Computed values

r2SCAN+rVV10 predicts that a neutral Ag vacancy in Tl2Ag2GeTe4 (Ibam) (Ag-rich) has an energy of formation of 0.59 eV.

r2SCAN with independent particles and r2SCANh's gap, where absorption reaches 1 per μm gives ordered Mg0.4375Hg0.0625Zn0.5SiAs2 (I-4) (gap: own, wavelength: 589, thickness: 500) an E(α = 1 μm⁻¹) of 2.17 eV.

r2SCAN gives the (31-2) surface of Ni2PtSi4 (nickel platinum silicide) (C2/m) (no spin) a surface formation energy of 1.55 J/m2.

In the lab, BaTa2O6 (hexagonal, P6/mmm) shows a density of 7.65 g/cm³ (experimental density). r2SCAN predicts that barium metatantalate (P-31m) has a theoretical density of 7.02 g/cm^3, an E_hull (compound itself excluded from the hull) of 17 meV/atom and a cohesive energy of 7.15 eV/atom.

Experimentally, CaAg2Ge2 (I4/mmm) has a volume of 20.49 Å³/atom (diffraction). r2SCAN gives CaAg2Ge2 (calcium silver germanide) (I4/mmm) a volume per atom of 20.4 Å³ per atom.

r2SCAN gives Sn3P4O14 (11-1) (P2_1/c) an IP of 6.99 eV.

r2SCAN+rVV10 predicts that pyrite-type platinum pernitride (302) (remark: perhaps lowered by a distortion) has a surface formation energy of 2.93 J/m2.

r2SCAN gives Nb2SiC (P6_3/mmc) a magnetic moment per atom of 0.00 Bohr magnetons per atom.

r2SCAN+rVV10 gives Sc7Rh2Te2 (scandium rhodium telluride) (Imm2) an E_form of -0.90 eV/atom.

HSE06 predicts that ordered Ba0.125Ca0.875Sn2O5 (Cm) (no spin) has a calculated electronic band gap of 3.15 eV.

r2SCAN gives a dilute C impurity in Hf4GaN2 (hafnium gallium nitride) (Cmcm) an E_sol(C_N) of -2.05 eV, an E_sol(C_N) at the solubility limit of 0.01 eV and a volume change per C atom substituting for N of 2.3 Å3.

r2SCAN gives the Hf-Zr-Ni compound Hf3Zr2Ni2 (C2/m) a volume per atom of 19.2 Å³ per atom.

r2SCAN predicts that the Ca-Au-Al compound CaAu2Al3 (C2/m) has a magnetic moment per atom of 0.00 Bohr magnetons per atom.

r2SCAN predicts that Zr3Be2B4 (zirconium beryllium boride) (C2/m) has an E_form of -0.79 eV/atom.

r2SCAN predicts that BaLi2SiS4 (I-42m) has a B0 of 44 GPa.

r2SCAN gives RbAg3Sb2 (rubidium silver antimonide) (C2/m) an E_form of -0.18 eV/atom.

r2SCAN predicts that SrMg2Au4 (I4/mmm) has a theoretical density of 10.69 g/cm^3, an E_hull (compound itself excluded from the hull) of 22 meV/atom, a cohesive energy of 3.37 eV/atom and a DOS at EF of 0.22 per eV per atom.

r2SCAN gives C49 hafnium disilicide an average energy of a set of vacancies of 0.79 eV.

HSE06 gives Ca4SnN4 (calcium tin nitride) (P-1) a volume per atom of 16.6 Å³ per atom.

derived from a search for surface states (r2SCAN) predicts that ZnGa2GeN4 (Pmn21) (remark: may differ on a face or cut of like energy) has a bulk bandgap retention at the surface with a semilocal functional of 94 %.

r2SCAN+rVV10 gives KRh4As12 (Im-3) a theoretical density of 7.18 g/cm^3, an E_hull (compound itself excluded from the hull) of -8 meV/atom, a cohesive energy of 4.12 eV/atom and a DOS at EF of 0.37 per eV per atom.

a hybrid's calculation of manganese's light (HSE06 ΔSCF on r2SCAN+U's structure, scaled to measurement) predicts that MgAg2SiS4 (Pc) has a Mn²⁺ emission energy of 2.068 eV.

RPBE gives the Y-Zn-In compound Y4Zn3In (R-3m) (remark: −1.07 eV on another face) a RPBE adsorption energy of N of -1.45 eV.

r2SCAN predicts that an Al interstitial defect in trinickel boride (Pnma) (remark: with one B atom pushed out of its site, with the framework broken) has an interstitial aluminum binding energy of -1.20 eV.